First-principles data

Calculations on the Si(As) defect (next to 3 Ga and 1 In) in GaIn2P2As (P3m1) (25% Si-doped) with PBEsol yield a lattice parameter a of 4.073 Å, a c-axis lattice parameter of 20.38 Å, an average distance from the dopant site to its 4 nearest neighbors of 2.507 Å and a relative change in volume per atom of -0.408 %.
With PBEsol, we obtain for the (11-20) surface of CdZn2Te3 (P3m1) (8.9 Å film) (remark: doubtful: it includes the strain energy of another functional's geometry) a surface energy of 0.36 J/m2.
With LDA, we obtain for a neutral Se vacancy in ZrTiS2Se2 (P-3m1) (24-atom cell) (remark: doubtful) an electronic density of states near the Fermi level (within about 0.4 eV) of 0.391 states/eV per atom.
Calculations on the (110) surface of Th3B2C3 (P2/m) (13.0 Å film) with SevenNet-l3i5 (machine-learned potential) yield a surface energy of 0.87 J/m2.
With optB88-vdW, we obtain for Ni5Zr (F-43m) (remark: doubtful) an electronic density of states near the Fermi level (within about 0.4 eV) of 1.047 states/eV per atom.
With r2SCAN, we obtain for a sheet of alpha-TiCl3 (R-3) (1 layer) an E_vac − E_CBM of 5.05 eV.
With PBE, we obtain for Nb (columbium) (Im-3m) an atomic volume of 18.2 Å³ per atom. Experiment gives it a volume of 18.56 Å³/atom (diffraction).
Calculations on Sb substituting for Si (site 3 of 4) in Ge2Si (P3m1) (1 in 12) with PBEsol yield a lattice parameter a of 3.991 Å, a c-axis lattice parameter of 19.49 Å, an average distance from the dopant site to its 4 nearest neighbors of 2.642 Å and a relative change in volume per atom of 2.185 %.
With LDA, we obtain for a neutral Ge-on-Si antisite (site 1 of 5) in GeSi5 (P-3m1) (48-atom cell, Ge-rich) (remark: doubtful: it includes the strain energy of another functional's geometry) a defect formation energy of 0.01 eV.
Calculations on the ZnMgO2(11-20) surface (R-3m) (t_film = 6.1 Å) with PBE yield a surface energy of 1.66 J/m2.
With PBEsol, we obtain for the (0001) surface of Sc2O3 (R-3c) (9.4 Å film) an ionization potential (IP) of 8.09 eV.
Calculations on the (100) surface of In4GaAs5 (Imm2) (4.3 Å film) with PBEsol (remark: doubtful: it includes the strain energy of another functional's geometry) yield a surface energy of 0.50 J/m2.
Calculations on the Ga4InAs5(100) surface (I-4) (t_film = 13.7 Å) with HSE06 yield an E_vac − E_CBM of 4.01 eV.
With PBEsol, we obtain for stage-1 LiC6 an electronic density of states near the Fermi level (within about 0.2 eV) of 0.156 states/eV per atom.
Calculations on the neutral W(Se) defect (site 2 of 6) in Mo3WSe6Te2 (P3m1) (36-site supercell, all Δμ = 0 relative to the elemental phases) with LDA (remark: doubtful: it includes the strain energy of another functional's geometry) yield a defect formation energy of 5.71 eV.
Calculations on the SiSn(11-20) surface (P63mc) (slab thickness 6.3 Å, H-passivated) with PBEsol yield an E_vac − E_CBM of 3.10 eV.